Calculations on Lu3RuO7 (Amm2) with r2SCAN (remark: without LO-TO splitting) yield an ω_max(Γ) of 839 cm^-1.

Calculations on arsenopyrite-type RuAsS with r2SCAN yield a frequency of the highest phonon mode of 447 cm^-1, an average phonon frequency ⟨ω⟩ of 260 cm^-1, a TD derived from the average phonon frequency of 498 K, a largest gap in the vibrational density of states (VDOS) of 27 cm^-1, a vibrational energy at 0 K of 48.3 meV per atom and a specific heat capacity at constant volume cV (T = 298 K) of 0.313 J g⁻¹ K⁻¹.

Calculations on p-type carriers in IrS2 (iridium(IV) sulfide) (Pnma) with HSE06 + SOC yield a Seebeck coefficient at room temperature and a carrier concentration of 1e+18 cm⁻³ of 644 μV K⁻¹, a Seebeck coefficient at room temperature and a carrier concentration of 1e+19 cm⁻³ of 446 μV K⁻¹, a Seebeck coefficient at room temperature and a carrier concentration of 1e+20 cm⁻³ of 249 μV K⁻¹ and a Seebeck coefficient at room temperature and a carrier concentration of 1e+21 cm⁻³ of 74 μV K⁻¹.

Calculations on Pd7Ga3 (C2/m) with r2SCAN yield a median phonon energy weighted by contribution to the resistivity at 77 K of 9.4 meV.

Calculations on CuFe2(AsO4)2(OH)2 (P-1) (at 300 K) with r2SCAN+U yield a frequency at 50% cumulative lattice thermal conductivity of 59 cm^-1 and a frequency at 90% cumulative lattice thermal conductivity of 180 cm^-1.

Calculations on B19 MoIr (Pmma) (for T = 600 K) with r2SCAN yield a frequency at 50% cumulative lattice thermal conductivity of 123 cm^-1 and a frequency at 90% cumulative lattice thermal conductivity of 175 cm^-1.

With r2SCAN + SOC, we obtain for Y2AgP2O (C2/m) (remark: The undoped crystal's own electrons and holes change the coefficient by 10 μV/K or more up to 10¹⁹ per cm³ at 300 K, up to 10²⁰ at 600 K and up to 10²⁰ at 900 K, and the second set's often at heavier doping and lower temperature too. Those values, of which some even have their sign reversed, hang on the gap, and on giving electrons and holes the same relaxation time. r2SCAN usually makes a gap too narrow. HSE06 gives these bands a gap of 0.35 eV) an intrinsic S at room temperature along the principal axis with the smallest σ of 361 μV K⁻¹, an intrinsic S at T = 600 K along the principal axis with the smallest σ of 288 μV K⁻¹ and an intrinsic S at T = 900 K along the principal axis with the smallest σ of 267 μV K⁻¹.

With HSE06, we obtain for Sr2CoPN (P21/m) a clamped-ion dielectric permittivity ε(∞) of 8.15, an index of refraction of 2.85, an optical anisotropy Δn of 1.030, an electronic zero-frequency reflectivity R(0) of 0.231 and an optical polarizability of 17.7 Å³ per formula unit.

With r2SCAN and HSE06, we obtain for PdSnF6 (R-3) a highest longitudinal-optic (LO) polar mode frequency of 629 cm^-1.

Calculations on GaAlSeS (P3m1) with r2SCAN yield a n (E ⊥ c) of 2.533 and an index of refraction for c-polarized light of 2.200.

Calculations on electrons in the conduction band of half-Heusler ScNiBi (F-43m) with HSE06 + SOC yield a maximum PF/τ at room temperature of 19 ×10¹⁰ W/(m K² s), a maximum PF/τ at 600 K of 48 ×10¹⁰ W/(m K² s) and a maximum PF/τ at 900 K of 81 ×10¹⁰ W/(m K² s).

With r2SCAN, we obtain for BaScS2F (P4/mmm) (for T = 300 K) a lattice thermal conductivity of 4.6 W m⁻¹ K⁻¹, an isotope-pure lattice thermal conductivity (LTC) of 4.6 W m⁻¹ K⁻¹, a lattice thermal conductivity at a grain size of 100 nm of 3.7 W m⁻¹ K⁻¹, a phonon thermal diffusivity of 2.6 mm²/s, an isochoric heat capacity Cv of 1.75 MJ/(m³ K) and a heat-capacity-weighted anharmonic linewidth-to-frequency ratio in percent of 3.4.

With r2SCAN, we obtain for sillimanite (Al2SiO5) (Pnma) a frequency of the highest phonon mode of 1233 cm^-1, an ωLO,max at Γ of 1233 cm^-1, an average phonon frequency ⟨ω⟩ of 525 cm^-1, a TD derived from the average phonon frequency of 1007 K, a largest gap in the vibrational density of states (VDOS) of 95 cm^-1 and a vibrational energy at 0 K of 97.6 meV per atom. When it is measured, the Debye temperature is 900 K (calorimetric, adiabatic calorimetry below about 20 K).

With r2SCAN+U and HSE06, we obtain for ZnCoCr4O8 (F-43m) a frequency of the strongest IR mode of 485 cm^-1, an infrared intensity IIR of the strongest IR-active phonon of 6429 km/mol, a total IR intensity of 9136 km/mol and a highest longitudinal-optic (LO) polar mode frequency of 716 cm^-1.

Calculations on Ir (iridium) (P63/mmc) with PBEsol + SOC yield a plasma frequency along the a axis of 8.2 eV and a c-axis plasma frequency of 7.0 eV.

Calculations on RbYO2 (R-3m) with r2SCAN yield a clamped-ion dielectric permittivity ε(∞) of 3.44, an ionic contribution to the dielectric constant of 10.6, an index of refraction of 1.86, an optical anisotropy Δn of 0.097, an electronic zero-frequency reflectivity R(0) of 0.090 and an optical polarizability of 7.32 Å³ per formula unit.